First-principles data

ordered CrS1.5Se0.5 (P3m1, No. 156); PET-OMat-S+D3(BJ) (machine-learned potential); lowest optical phonon frequency at Γ (imaginary shown as negative) 38.11 cm⁻¹
AgIn3P2Te2 (P-4m2, No. 115); SevenNet-l3i5 (machine-learned potential); ΔEf -0.25 eV/atom
CoNi2Pd2 (I4/mmm, No. 139); DFT (PBEsol); net spin moment 0.70 μ_B/atom
La5Ag4Zn (P4/mmm, No. 123); PET-OMAD-S (machine-learned potential) (remark: doubtful: it relaxed to a cell whose proportions differ from the given one's by over 8%); shear modulus (VRH average) 10.65 GPa; isotropic Young's modulus in the Voigt–Reuss–Hill (VRH) scheme 29.90 GPa; elastic tensor component C11 64.02 GPa; elastic tensor component C12 55.77 GPa; elastic tensor component C13 49.49 GPa; elastic tensor component C33 49.45 GPa
α′-Ag3In (Pm-3m, No. 221); PET-OMAD-S (machine-learned potential); average volume per atom 17.8 Å3/atom; vs experimental value: volume 17.79 Å³/atom (diffraction)
Co4Pd3Fe2 (C2/m, No. 12); DFT (r2SCAN); density of states within about 0.2 eV of the Fermi energy 0.630 states/eV per atom; spin polarisation in the vicinity of the Fermi level -60.71 %; largest atomic spin magnetic moment 3.181 μB
Sc4PtNi2Al (R-3m, No. 166); HSE12s; density of states within about 0.2 eV of the Fermi energy 0.500 states/eV per atom
ZnTiF6 (Fm-3m, No. 225), under an applied pressure of 16 GPa; DFT (PBEsol); average volume per atom 12.9 Å3/atom
ordered Zn0.2Hg0.8S0.2Te0.8 (Imm2, No. 44); PBEsol+D3(BJ) (remark: doubtful: it includes the strain energy of another functional's geometry); ΔEf -0.10 eV/atom
FePS4 (C2/m, No. 12); r²SCAN-L; density of states within about 0.2 eV of the Fermi energy 0.143 states/eV per atom; spin polarisation in the vicinity of the Fermi level -96.91 %; largest atomic spin magnetic moment 1.004 μB
ordered Mg0.4Cd0.6S0.6Te0.4 (R3m, No. 160); DFT (r2SCAN); ΔEf -0.93 eV/atom
C2HgN2Se2 (C2/m, No. 12), under an applied pressure of 0.5 GPa; B1WC; calculated lowest direct band-gap energy E_dir 3.071 eV